Th₃AsN₃ (space group R3m, #160) | HSE06 | calculated band gap 1.55 eV
NaYMgWO6 (space group P21) | HSE06 | calculated band gap 5.08 eV
wurtzite ZnTe (space group P6₃mc, #186) | G0W0 with spin-orbit coupling | calculated band gap 2.34 eV; vs experiment: ZnTe (P63mc): band gap 2.3 eV (nanostructure, micro-photoluminescence of single nanowires at room temperature)
ZrPtSn (space group F4̄3m, #216) | HSE06 | calculated band gap 1.32 eV
K₂GeTe₄ (space group P2₁/c, #14) | HSEsol | calculated band gap 1.79 eV
LuInO₃ (space group Ibca, #73) | r2SCANh | calculated band gap 3.45 eV
half-Heusler TiPtGe (space group F-43m) | DD-r2SCANH with spin-orbit coupling | calculated band gap 1.29 eV
InGa₂AlO₆ (space group P1̄, #2) | G0W0 with spin-orbit coupling | calculated band gap 4.94 eV
SrPb₃S₄ (space group Pm3̄m, #221) | r2SCAN+rVV10 | calculated band gap 0.70 eV
C₁₆H₁₅N₃ (space group P1̄, #2) | r2SCAN+D4 | calculated band gap 2.42 eV
Ca₃AsN (space group Pm3̄m, #221) | r2SCAN+rVV10 | calculated band gap 1.04 eV
ScGeSe3 (space group R-3) | HSE06+D3 | calculated band gap 1.76 eV
Rb2NaTaSe4 (space group Fddd) | HSE06 | calculated band gap 2.82 eV
ThSi (space group Cmcm, #63), spin polarisation off | r²SCAN | calculated band gap 0.00 eV
NiGeO₃ (space group R3̄, #148) | r²SCAN | calculated band gap 2.89 eV
BiNbO4 (space group Pnna) | HSE06 | calculated band gap 4.35 eV; vs experiment: band gap 3.08 eV (powder, diffuse reflectance)
Rb2SnAs2Se6 (space group P-3) | HSE06 with spin-orbit coupling | calculated band gap 1.17 eV
wurtz-stannite Ag₂CdSiS₄ | HSE06 | calculated band gap 2.20 eV; vs experiment: band gap 2.56 eV (powder, diffuse reflectance)
PbVF₆ (space group P1̄, #2) | HSE06 | calculated band gap 2.96 eV
KCuZnTe₂ (space group I4̄m2, #119) | HSE06 | calculated band gap 1.96 eV
BaSr7MnTi7O24 (space group R3m) | HSE06 | calculated band gap 3.31 eV
AgIn₃As₂S₂ (space group P4̄m2, #115) | HSE06 | calculated band gap 0.64 eV
tetragonal zircon BiVO₄ (space group I4₁/amd, #141) | HSE06 | calculated band gap 3.74 eV
BaSr₃Si₄O₁₂ (space group C2, #5) | HSE06 | calculated band gap 6.32 eV
LaAsTe (space group Pnma, #62) | r2SCANh | calculated band gap 0.54 eV
orthorhombic LaScO₃ (space group Pnma, #62), start: HSE06 | G0W0 from HSE06 with spin-orbit coupling | calculated band gap 7.12 eV; vs experiment: band gap 6.0 eV (onset of optical conductivity)
Bi₂SnSe₄ (space group R3̄m, #166) | r2SCAN+rVV10 | calculated band gap 0.58 eV
NaGa(SO4)2 (space group C2/m) | HSE06 | calculated band gap 6.66 eV
La2ZnGa3 (space group Fmmm) | r²SCAN | calculated band gap 0.00 eV
Tl₄SeI₂ (space group Cmce, #64), start: r²SCAN | GW (G0W0 from r2SCAN) | calculated band gap 1.63 eV
C₄P₂F₁₂ (space group P1̄, #2) | r2SCAN+rVV10 | calculated band gap 4.24 eV
CdZn4S5 (space group P3m1) | HSE06 | calculated band gap 2.57 eV; vs experiment: CdZn4S5 (alloy, F-43m): band gap 3.25 eV (film, 190 nm, optical absorption)